Task: estimate the PBEsol+D3 result for MgZnO2 (P3m1) (uniaxial [0001] strain of +4.5%).
Answer: mean atomic volume 12 Å³ per atom

Q: What does LDA give for γ-TiAl (P4/mmm)?
A: The density of states N(E) averaged over approximately E_F ± 0.2 eV is 0.902 states/eV per atom and the Fermi velocity averaged over the Fermi surface is 3.695 10⁵ m/s.

Q: What does PBEsol give for B2 IrAl (external pressure of 2.5 GPa)?
A: The mean atomic volume is 13 Å³ per atom.

Q: What does r²SCAN give for LiPt (P-6m2)?
A: The wavenumber of the lowest-lying optical phonon at the Brillouin zone centre (negative if imaginary) is 205.9 1/cm, the ρ_ab (phonon-limited, 300 K) is 3.212 μΩ·cm, the phonon-limited electrical resistivity ρ_c at 300 K is 11.69 μΩ·cm, the electron-phonon coupling constant λ is 0.204 and the average distance an electron travels between collisions at 300 K is 26.28 nm.

Task: estimate the PBEsol result for rutile ZnF2 (P42/mnm) (external pressure of 9 GPa).
Answer: a-axis length 4.586 Å, lattice parameter c 3.093 Å, density 5.277 g/cm^3, average nearest-neighbor distance 1.963 Å, minimum distance from F to its nearest neighbors 1.963 Å and longest F–X distance (X = first-shell neighbor) 2.008 Å
Measurements on ZnF2 (rutile, P42/mnm) at ambient pressure find a = 4.7, c = 3.13 Å. Measurements on ZnF2 (tetragonal, P42/mnm) at ambient pressure find a density of 4.84 g/cm³.

Q: What does PBE+D3(BJ) give for cubic BP (uniaxial [111] strain of +1.5%)?
A: The mean atomic volume is 12 Å³ per atom.
Experimentally, unstrained BP (F-43m) has a volume of 11.68 Å³/atom (diffraction).

Task: estimate the PBEsol result for CdTe ((001)-plane biaxial strain: +1%).
Answer: density 5.790 g/cm^3, average nearest-neighbor distance 2.817 Å, minimum distance from Te to its nearest neighbors 2.817 Å, longest Te–X distance (X = first-shell neighbor) 2.817 Å and strain component in the direction normal to (001) -1.363 %
As measured, unstrained CdTe (zincblende, F-43m) has a density of 5.8 g/cm³ (300 K).

Task: estimate the PBEsol result for rock-salt YS (Fm-3m).
Answer: density of states N(E) averaged over approximately E_F ± 0.2 eV 0.435 states/eV per atom, Fermi velocity averaged over the Fermi surface 9.140 10⁵ m/s, directionally averaged bare plasma frequency 6.944 eV and product of resistivity and electron mean free path, averaged over directions 9.757 10⁻¹⁶ Ω m²

Task: estimate the PET-OMAD-S (machine-learned potential) result for ZnTe.
Answer: incompressibility 49 GPa
As measured, it has a bulk modulus of 51 GPa (cubic ZnS type, mean cation polyhedral modulus, equals crystal's by symmetry).

Q: What does AM05 give for TaMoCN (P3m1)?
A: The ΔE_f is -0.5 eV per atom.

Task: estimate the PBEsol result for VFeSb (F-43m) (on the lattice of NbFeSb).
Answer: average nearest-neighbor distance 2.550 Å and average distance from the V site to its 4 nearest neighbors 2.550 Å

Q: What does PBEsol give for AlB2-type ZrB2 (P6/mmm)?
A: The incompressibility is 250 GPa.
Measurements on it find a bulk modulus of 240.1 GPa (single crystal, 300 K, rectangular parallelepiped resonance).

Task: estimate the PBEsol result for YAgO2 (P63/mmc).
Answer: mean atomic volume 16 Å³ per atom

Q: What does r²SCAN give for HfV3N4 (P4/mmm) (keeping the HfTi3N4 lattice)?
A: The net magnetic moment μ is 0.6 μB per atom.

Q: What does PET-OMAD-S (machine-learned potential) give for CdIn2 (Fm-3m) (remark: without LO-TO splitting)?
A: The highest Γ-point phonon frequency is 114 1/cm.

Task: estimate the GW (G0W0@PBE) result for c-BN (external pressure of 20 GPa).
Answer: calculated direct gap E_g,dir 11.24 eV
In experiments on BN (hexagonal (layered), P63/mmc), the smallest direct gap is 6.42 eV (film, 300 K, photocurrent excitation spectroscopy).